Calculated properties

Compound & Symmetry & Case & Functional & Result & experiment \\
\hline
Zr$_3$Si$_3$N$_8$ & C2 & - & HSE06@PBE & computed electronic band gap 2.84 eV & - \\
Pd2Si & Fm-3m & - & DFT-PBE & bulk modulus B 159 GPa & - \\
zincblende InAs & F$\bar{4}$3m & +1% [001] uniaxial strain & DFT-PBEsol & volume 28.3 Å^3/atom & unstrained InAs (F-43m): volume = 27.79 Å³/atom (diffraction) \\
TaV4Si3 & I4/mcm & - & PET-OMAD-S (machine-learned potential) & volume 13.4 Å^3/atom & - \\
SnZrSrBaO$_6$ & F$\bar{4}$3m & -1.5% [001] uniaxial strain & DFT-PBEsol & computed smallest valence-to-conduction band gap at the same k-point 4.391 eV & - \\
MnAgAl$_2$ intermetallic & P4/mmm & same cell size and shape as MnNiAl$_2$ & PW91 & computed electronic band gap 0.00 eV & - \\
wurtzite SiC & - & biaxially strained by +1% in the (11$\bar{2}$0) plane & MACE-MPA-0 (machine-learned potential) & volume 10.8 Å^3/atom & unstrained SiC (P63mc): volume = 10.34 Å³/atom (diffraction) \\
Ca$_2$BiTaO$_6$ (calcium bismuth tantalum oxide) & I4/m & under 2.5 GPa & HSE06@PBE & computed electronic band gap 3.70 eV & - \\
GeSi$_3$O$_8$ & C2 & - & DFT-r2SCAN & electron band mass 0.57 mₑ & - \\
Ag2ZnSnO4 & P-3m1 & - & DFT-PBEsol & DOS within ~0.2 eV of E$_F$ 0.539 states/eV per atom & - \\
Ru$_4$Ge$_3$Si & R3 & - & DFT-PBE & volume 14.3 Å^3/atom & - \\
Ti$_2$Pt$_3$Se$_{10}$ (titanium platinum selenide) & P$\bar{3}$m1 & biaxially strained by -1.2% in the (0001) plane & optB88-vdW & DOS within ~0.4 eV of E$_F$ 0.290 states/eV per atom & - \\